Simulation summary

SrPtGa6 in P4/mmm, No. 123 by r2SCAN meta-GGA -> volume 19.4 Å³ per atom
Pt6AgZn in P4/mmm, No. 123 by r2SCAN meta-GGA -> volume 15.2 Å³ per atom
C13H20O4 in C2, No. 5 by r²SCAN+rVV10 -> volume 8.4 Å³ per atom
MgNi7B3 in I4_1/amd, No. 141 by r2SCAN meta-GGA -> volume 9.6 Å³ per atom
Sr4Ga2Bi5 in P2/m by r²SCAN+rVV10 -> volume 32.9 Å³ per atom
Zr6Au5In in Immm by r2SCAN meta-GGA -> volume 20.0 Å³ per atom
Sr2PdPtO6 in R-3, No. 148 by r2SCAN meta-GGA -> volume 12.4 Å³ per atom
CmSiO4 in I41/amd by r2SCAN meta-GGA -> volume 12.8 Å³ per atom
Hf2TiPd4P4 in Pm by r2SCAN meta-GGA -> volume 16.1 Å³ per atom
Rb5OIBr2 in Immm, No. 71 by r²SCAN+rVV10 -> volume 37.9 Å³ per atom
Sc4Ag3 in I4/mmm, No. 139 by r2SCAN meta-GGA -> volume 20.8 Å³ per atom
Gd3CCl3 in I4_132, No. 214 by r2SCAN meta-GGA -> volume 22.4 Å³ per atom [lab value: volume 22.09 Å³/atom (diffraction)]